First-principles data

Ti3CrMo2N6 (titanium chromium molybdenum nitride) [No. 174], (0001) plane strained biaxially by -0.75% by PBEsol → magnetic moment 0.03 μ_B/atom
GeBi3SbTe7 [P3m1] by rVV10 → elastic modulus C13 25.19 GPa, elastic modulus C33 47.33 GPa, elastic modulus C44 28.83 GPa, Poisson's ratio (Voigt–Reuss–Hill average) 0.247
rock-salt InN, using the ScN cell parameters by PBE → bulk modulus K 277 GPa; vs observed: InN (rock-salt, Fm-3m): bulk modulus 163 GPa (high-pressure phase, zero-pressure value, energy-dispersive XRD)
Gd5Ni2Al2 intermetallic [No. 55] by PBE+U → atomic volume 23.6 Å3/atom
Gd6Rh4Te15 (gadolinium rhodium telluride) [No. 12] by PBE+U → maximum atom-resolved spin moment 6.910 Bohr magnetons
ordered Ba0.5Ca0.5TiO3 [No. 44], (100) plane strained biaxially by -1% by PBEsol → atomic volume 12.0 Å3/atom
LaYCr2O6 [R3], +2% uniaxial strain along [0001], other dimensions held by PBE → maximum atom-resolved spin moment 2.638 Bohr magnetons, ΔE vs. the undeformed cell 0.631 meV per atom, uniaxial stress (tension positive) 1.899 GPa
ordered Cd0.75Zn0.25Se0.75Te0.25 [No. 156] by PBEsol → E_form -0.52 eV/atom
Ga3AsSb2 [No. 119], uniaxially strained by +2.4% along [001], zero transverse strain by r2SCAN (remark: doubtful: differences from other cells or methods may come from unequal k-meshes, smearings or other settings) → lowest zone-center optical phonon frequency (negative if imaginary) 49.33 cm-1
Mo4S6SeTe [Pm], +1.5% shear strain between [010] and [001] by PET-MAD-S 1.6+D3(BJ) (machine-learned potential) → ΔE vs. the undeformed cell 0.242 meV per atom, shear stress 0.236 GPa
ThCo2Ge2 [P4/nmm], spins alternating (100) planes by r2SCAN → electronic density of states near the Fermi level (within about 0.2 eV) 0.676 states/eV per atom, relative energy (reference: run with ferromagnetic initial moments) 2.22 meV per Co atom
AgCu2Bi intermetallic [No. 216] by PBE → E_form 0.36 eV/atom
K4AlTaCl12 (potassium aluminum tantalum chloride) [No. 166], (10-10) plane strained biaxially by +2.4% by HSE06@PBE → computed band gap 2.91 eV
Al4HfZrC5 (aluminum hafnium zirconium carbide) [No. 160], (11-20) plane strained biaxially by -1% by PBE → computed band gap 0.00 eV
SrPb3 intermetallic [No. 221], (001) plane strained biaxially by -3% by LAK (remark: doubtful) → electronic density of states near the Fermi level (within about 0.2 eV) 0.465 states/eV per atom, avg. Fermi velocity v_F 5.136 10⁵ m/s, ΔE vs. the undeformed cell 10.53 meV per atom
MgCd5S3Te3 [No. 6], (001) plane strained biaxially by +1.2% by PBE → ΔE vs. the undeformed cell 1.852 meV per atom, avg. in-plane stress (+ = tension) 0.906 GPa
Y2Cr2O3S3 [No. 115] by PBEsol → magnetic moment 0.59 μ_B/atom
ordered Cd0.75Zn0.25Se [No. 156] by PET-OMAD-S (machine-learned potential) → E_form -0.57 eV/atom
rock-salt CrN by WC (remark: not the ground state) → electronic density of states near the Fermi level (within about 0.2 eV) 1.215 states/eV per atom, avg. Fermi velocity v_F 2.384 10⁵ m/s, spin polarization near the Fermi level 60.37 %, maximum atom-resolved spin moment 1.874 Bohr magnetons; vs observed: ordered moment 2.4 μB (for Cr, in the orthorhombic phase below the Néel point, by neutron diffraction)
NaYZr2O6 (sodium yttrium zirconium oxide) [No. 38], P = 3 GPa by HSE06@PBE → computed band gap 4.97 eV
CuCdZn4O6 (copper cadmium zinc oxide) [No. 8] by LDA (remark: doubtful: it includes the strain energy of another functional's geometry) → E_form -1.31 eV/atom
VTiSi2 (vanadium titanium silicide) [No. 47] by PBE → electronic density of states near the Fermi level (within about 0.2 eV) 0.709 states/eV per atom
Ag3Au3Sb2 (silver gold antimonide) [No. 160] by PBEsol → length of lattice vector a 4.754 Å, cell length c 23.27 Å, crystal density 12.67 g/cm³, average nearest-neighbor distance 2.882 Å, shortest Ag–neighbor distance in the first coordination shell 2.851 Å, longest Ag bond length in the first coordination shell 3.366 Å
CeB6 (cerium boride) [No. 221], -0.5% [111] uniaxial strain by PBEsol+D3(BJ) → maximum atom-resolved spin moment 0.516 Bohr magnetons, ΔE vs. the undeformed cell 0.169 meV per atom, uniaxial stress (tension positive) -1.010 GPa; vs observed: unstrained CeB6 (CaB6 type, Pm-3m): ordered moment 0.7 μB (for Ce, 1.3 K)